1. ZrCu2Au (Fm-3m): DFT-LDA density of states within about 0.2 eV of the Fermi level 0.599 states/eV per atom, mean Fermi velocity 4.587 10⁵ m/s
2. PbSnBr4 (P4/nmm): rev-vdW-DF2 calculated smallest direct gap 1.667 eV
3. Ta2Nb3N5 (C2/m), at 8 GPa: AM05 density of states within about 0.2 eV of the Fermi level 0.384 states/eV per atom
4. Li2Cd2NP (R3m): DFT (PBEsol) density 5.100 g/cm³, mean distance to the nearest neighbour 2.328 Å, lattice constant a 4.060 Å, lattice constant c 19.41 Å, mean distance from the Cd site to its first shell of neighbours 2.599 Å
5. cubic perovskite calcium zirconate, at 4.5 GPa: r2SCAN meta-GGA (remark: doubtful) hole mass (harmonic mean over directions) 1.266 m_e
6. Nb3MoSi8 (P2/m), keeping the W3MoSi8 lattice: DFT (PBE) density of states within about 0.4 eV of the Fermi level 0.289 states/eV per atom
7. IrPt2NiSi4 (Pm), +1.5% biaxial strain in the (100) plane: r2SCAN meta-GGA density of states within about 0.2 eV of the Fermi level 0.236 states/eV per atom
8. CaCuO2 (P4/mmm), keeping the CaFeO2 lattice: DFT (PBEsol) density of states within about 0.2 eV of the Fermi level 0.169 states/eV per atom, mean Fermi velocity 6.860 10⁵ m/s
9. W2CoPt (Pmm2): r2SCAN meta-GGA density 18.16 g/cm³, mean distance to the nearest neighbour 2.683 Å, lattice constant a 2.703 Å, lattice constant b 4.370 Å, lattice constant c 4.812 Å, mean distance from the Co site to its 12 nearest neighbours 2.712 Å
10. orthorhombic lutetium chromite, at 9 GPa: PBE0 (remark: not the ground state) magnetic moment 0.6 μB/atom
11. BiSbTe3 (R-3m), -1.5% uniaxial strain parallel to [1-100]: PET-OMAD-S+D3(BJ) (machine-learned potential) energy relative to the unstrained cell 0.699 meV/atom, uniaxial stress, positive in tension -0.464 GPa
12. SiSn (Fmmm): PET-OMat-S (machine-learned potential) lowest optical phonon at the zone centre (negative if imaginary) 75.06 cm⁻¹
13. InGaAl2N4 (P3m1), (0001) plane strained biaxially by -2%: PET-OMat-S+D3(BJ) (machine-learned potential) energy relative to the unstrained cell 11.69 meV/atom, mean in-plane stress, positive in tension -8.165 GPa
14. GaBSb2 (P-6m2): PET-OMat-S (machine-learned potential) (remark: doubtful: it includes the strain energy of another functional's geometry) formation energy 0.8 eV/atom
15. HfZrPdAl (F-43m): PET-OMat-S (machine-learned potential) (remark: without LO-TO splitting) highest zone-center phonon 237 cm-1
16. titanium dioxide (P3221), +0.8% uniaxial strain parallel to [1-100]: PET-MAD-S 1.6 (machine-learned potential) volume 20 Å³/atom [expt.: unstrained TiO2 (P42/mnm): volume = 10.38 Å³/atom (diffraction)]